First-principles data

DFT-r2SCAN run on cobalt distannide (I4/mcm) finished: lattice constant a = 6.312 Å, lattice constant c = 5.425 Å, density = 9.106 g/cm³, mean distance to the nearest neighbour = 2.714 Å, mean distance from Sn to its 15 nearest neighbours = 3.138 Å; vs measured: a = 6.362 Å (295 K, X-ray diffraction)
DFT-HSE06 run on Ta2Nb2C3 (R-3m), 2:2 superlattice finished: energy of formation = -0.76 eV/atom
PBEsol+DMFT run on Ta4W2TiAl (P4/mmm), 1:1 superlattice finished: calculated band gap = 0.00 eV
DFT-r2SCAN run on Fe2SiSe (Cmcm) finished: net moment = 0.94 μB/atom
r2SCAN-L run on HfFeIr2Co2Al2 (P-4m2) (remark: doubtful: it includes the strain energy of another functional's geometry) finished: energy of formation = -0.66 eV/atom
DFT-PBEsol run on Ga2In2PAs3 (Pmm2) finished: volume = 24.6 Å³/atom
MACE-MPA-0 (machine-learned potential) run on Co2ZrSiGe (Cmmm), 1 + 1 superlattice finished: shear modulus (Hill average) = 88.82 GPa, Young's modulus (Hill average) = 230.0 GPa, Poisson's ratio (Hill average) = 0.295, longitudinal speed of sound in a polycrystal = 6.469 km/s, transverse speed of sound in a polycrystal = 3.490 km/s, elastic Debye temperature = 480.0 K
AM05 run on tetragonal molybdenum monoboride finished: density of states within about 0.4 eV of the Fermi level = 0.358 states/eV per atom
DD-RSH-CAM run on CsAuSe (Cmcm) finished: calculated band gap = 3.30 eV
DFT-PBEsol run on Nb4Co6SiGe (P-3m1), 1:1 superlattice finished: volume = 12.6 Å³/atom
HSE06+D3(BJ) run on ZrPtSSe3 (Cm) finished: calculated band gap = 1.02 eV
SCAN+rVV10 run on TiCrMn (I4mm) finished: volume = 12.3 Å³/atom
DFT-r2SCAN run on V6RhGa (Pm-3) finished: density of states within about 0.4 eV of the Fermi level = 1.013 states/eV per atom
SevenNet-l3i5 (machine-learned potential) run on CoPdMnNi (P3m1), 3:3 superlattice finished: volume = 12.2 Å³/atom
DFT-HSE06 run on Au3InBiSb (Cmme), 2:2 superlattice finished: density of states within about 0.4 eV of the Fermi level = 0.396 states/eV per atom
DFT (LDA) run on Mo3Rh (Pm-3n) finished: calculated band gap = 0.00 eV